Calculated properties

Calculations on a (100)-oriented tetragonal Hg3 Se1 Te2 surface (I-4m2) (4.5 Å slab) with PBEsol yield an electron affinity (EA) of 4.08 eV.
Calculations on a (010)-oriented orthorhombic Co1 Ni1 Pt1 surface (Imm2) (9.1 Å slab) with PBE yield a magnetization M of 1.03 μ_B/atom.
Calculations on the (11-20) surface of CsNiCl3 (P63/mmc) (14.2 Å film) with vdW-DF2 yield an electron affinity (EA) of 4.69 eV.
With PBE, we obtain for the point defect As_C (site 4 of 4) in trigonal C4 Ge2 Si5 Sn1 (P3m1) (1/12 substitution) a cell parameter a of 3.470 Å, a c-axis length of 17.49 Å, an average distance from the dopant site to its 4 nearest neighbors of 2.395 Å and a change in average atomic volume of 4.617 %.
Calculations on N substituting for S (site 1 of 4) in HgMg4ZnS4Se2 (Cm) (1 in 8) with LDA (remark: doubtful: it includes the strain energy of another functional's geometry) yield an energy of substitution of 2.74 eV.
With PBEsol, we obtain for a (110)-oriented cubic Ga1 Li2 Rh1 surface (F-43m) (6.3 Å slab) a DOS within ~0.2 eV of E_F of 0.249 states/eV per atom.
Calculations on a neutral Al-on-Ru antisite in RuRhAgAl (F-43m) (32-atom cell, from the pure elements) with PBEsol (remark: doubtful: it includes the strain energy of another functional's geometry) yield a ΔE_f of -1.56 eV.
Calculations on monoclinic Cu1 Ni5 (Cm) with EAM (force field) yield a θ_D from elastic constants of 425.3 K.
Calculations on the point defect Bi_Mo (site 2 of 3) in orthorhombic Mo3 Se8 W1 (Pmm2) (1/6 substitution) with PET-OMat-S+D3(BJ) (machine-learned potential) yield an energy of substitution of 4.85 eV.
Calculations on orthorhombic C1 N2 Zr3 (Immm) with PET-OMat-S (machine-learned potential) yield a wavenumber of the lowest-lying optical phonon at the Brillouin zone centre (negative if imaginary) of 174.5 cm⁻¹.
With PET-OMat-S+D3(BJ) (machine-learned potential), we obtain for a neutral Se-on-Bi antisite (site 6 of 6) in Bi3TeSe2 (P3m1) (36-atom cell, from the pure elements) a ΔE_f of 1.62 eV.
With r2SCAN+rVV10, we obtain for a (11-20)-oriented wurtzite magnesium telluride surface (P6₃mc) (9.1 Å slab) an electron affinity (EA) of 2.91 eV.
With r2SCAN, we obtain for α-cesium tin triiodide (Pm-3m) an average volume per atom of 48.7 Å³/atom. As measured, CsSnI3 (Pnma) has a volume of 43.59 Å³/atom (300 K, diffraction).
With LDA, we obtain for full-Heusler LiIrGa₂ a DOS within ~0.2 eV of E_F of 0.407 states/eV per atom and an average electron speed at the Fermi level of 7.809 10⁵ m/s.
With r2SCAN, we obtain for a (010)-oriented surface of orthorhombic TiGe₂ (titanium digermanide) (Immm) (7.0 Å slab) a vacuum work function of 4.26 eV.
Calculations on the point defect Ga_Zn (site 5 of 5) in trigonal Mg3 O8 Zn5 (P3m1) (1/15 substitution) with PBEsol yield a cell parameter a of 3.265 Å, a c-axis length of 20.66 Å, an average distance from the dopant site to its 4 nearest neighbors of 1.895 Å and a change in average atomic volume of 0.543 %.
Calculations on a (11-20)-oriented Zr₂AlC MAX phase surface (P6₃/mmc) (6.5 Å slab) with LDA yield a DOS within ~0.2 eV of E_F of 0.688 states/eV per atom.
Calculations on a sheet of TiTaS2Te2 (C2/m) (2 layers) with r2SCAN+rVV10 yield a DOS within ~0.2 eV of E_F of 0.539 states/eV per atom.
With r2SCAN, we obtain for the (001) surface of PdSn4 (Ccce) (6.5 Å film) a vacuum work function of 4.30 eV.
With PBE, we obtain for a (111)-oriented bcc wolfram surface (3.6 Å slab) a surface energy per unit area of 3.49 J/m2. In the lab, W (bcc, Im-3m) shows a mean surface energy of 2.8 J/m².
With PBE, we obtain for the point defect O_N (next to 3 In and 3 Sc) in rhombohedral In2 N4 Sc1 Y1 (R-3m) (1/16 substitution) an energy of substitution of -1.87 eV.
With PBEsol, we obtain for a neutral Co-on-Al antisite (14-fold site) in Ru4CoNiAl6 (Cmmm) (36-atom cell, from the pure elements) a ΔE_f of 2.16 eV.
Calculations on a (11-20)-oriented trigonal Ga2 N1 P1 surface (P3m1) (5.3 Å slab) with PBEsol yield a theoretical energy band gap of 0.96 eV.
Calculations on a free-standing 2D crystal of CdI2-type magnesium diiodide (P-3m1) (1-layer-thick film) with r2SCAN+D3(BJ) yield an electron affinity (EA) of 2.46 eV.